First-principles data

According to GFN1-xTB (tight binding), Ge₅Si₇ in Cm (remark: without LO-TO splitting) has a top zone-centre optical mode of 431 cm⁻¹.

According to PBE+D3(BJ), wurtzite ClCu in P6₃mc (+1% uniaxial strain along [1-100]) (remark: without LO-TO splitting) has a top zone-centre optical mode of 270 cm⁻¹. Experiment gives unstrained ClCu (F-43m) a highest zone-centre phonon of 166 cm⁻¹ (4.2 K, inelastic neutron scattering).

At the SevenNet-0 (machine-learned potential) level, GeO₆Ti₂ in C222 (remark: without LO-TO splitting) shows a top zone-centre optical mode of 971 cm⁻¹.

At the MACE-MPA-0 (machine-learned potential) level, OSbTa in P2₁/c (remark: without LO-TO splitting) shows a top zone-centre optical mode of 516 cm⁻¹.

According to PET-OMat-S (machine-learned potential), GdKO₂ in R-3m (remark: without LO-TO splitting) has a top zone-centre optical mode of 445 cm⁻¹.

According to PBE+D3(BJ), AsMg₂RbSe in I-4m2 (remark: without LO-TO splitting) has a top zone-centre optical mode of 320 cm⁻¹.

According to PBEsol, N₄Sn₃ in P31c (remark: without LO-TO splitting) has a top zone-centre optical mode of 753 cm⁻¹.

At the PBEsol level, orthorhombic PtSi (+1% biaxial strain in the (001) plane) (remark: without LO-TO splitting) shows a top zone-centre optical mode of 402 cm⁻¹.